First-principles data

HSE gives SrTh4O9 in I-4 a computed Eg (direct) of 4.95 eV.
HSE predicts that the potassium yttrium beryllium nitride KYBe4N4 in #140 has a computed Eg (direct) of 2.47 eV.
HSE predicts that Ra2AcSbO6 in #12 has a computed Eg (direct) of 5.23 eV, a mass density of 8.68 g/cm^3 and an energy relative to competing phases of -55 meV atom⁻¹.
HSE gives NbOF3 in #63 a computed Eg (direct) of 4.04 eV.
HSE gives Ba3Pt3F16 in P-1 a computed Eg (direct) of 3.03 eV.
HSE gives Bi2O2S in #58 a computed Eg (direct) of 1.99 eV.
r²SCAN predicts that the potassium silver sulfide KAg3S2 in #164 has a computed Eg (direct) of 2.38 eV.
HSE gives SbBO3 in Pna21 a computed Eg (direct) of 5.30 eV.
HSE predicts that RbCdGeAs2 in #2 has a computed Eg (direct) of 1.41 eV.
HSE predicts that the sodium lanthanum antimonide NaLaSb2 in #189 has a computed Eg (direct) of 1.03 eV.
HSE predicts that H4POBr in #1 has a computed Eg (direct) of 4.67 eV.
r2SCANh gives the sodium iron oxide Na2FeO4 in #63 a computed Eg (direct) of 2.88 eV and a mass density of 2.96 g/cm^3.
In experiments on CsSnS3 (P-1), the band gap is 2.44 eV (triclinic). r2SCAN+rVV10 gives the cesium tin sulfide CsSnS3 in #2 a computed Eg (direct) of 2.15 eV.
When MnGa2S4 (I-4) is measured, the band gap is 3.75 eV (single crystal, along c, spectroscopic ellipsometry). r²SCAN predicts that MnGa2S4 in Pna21 has a computed Eg (direct) of 2.32 eV.
PBE0 predicts that Li2BeOF2 in R3m has a computed Eg (direct) of 10.28 eV, a mass density of 2.83 g/cm^3 and an energy relative to competing phases of 39 meV atom⁻¹.
HSE predicts that marcasite-type RuP2 in #58 has a computed Eg (direct) of 1.78 eV.
HSE gives the barium indium niobium oxide Ba4InNbO8 in #65 a computed Eg (direct) of 4.74 eV.
HSE gives the cesium sodium zinc oxide CsNaZnO2 in #15 a computed Eg (direct) of 3.80 eV.
r²SCAN predicts that BeW3N6 in R3m has a computed Eg (direct) of 0.39 eV.
r²SCAN predicts that the lithium copper oxide LiCuO2 in #156 has a computed Eg (direct) of 0.88 eV.
HSE gives the Cs-Pb compound CsPb in #137 a computed Eg (direct) of 1.20 eV.
r²SCAN gives brannerite-type CdV2O6 a computed Eg (direct) of 2.62 eV.
r²SCAN gives the rubidium thallium gallium fluoride Rb2TlGaF6 in #14 (no spin) a computed Eg (direct) of 5.64 eV.
r2SCAN+U+rVV10 gives NaMn2O3(OH) in #2 a computed Eg (direct) of 1.79 eV.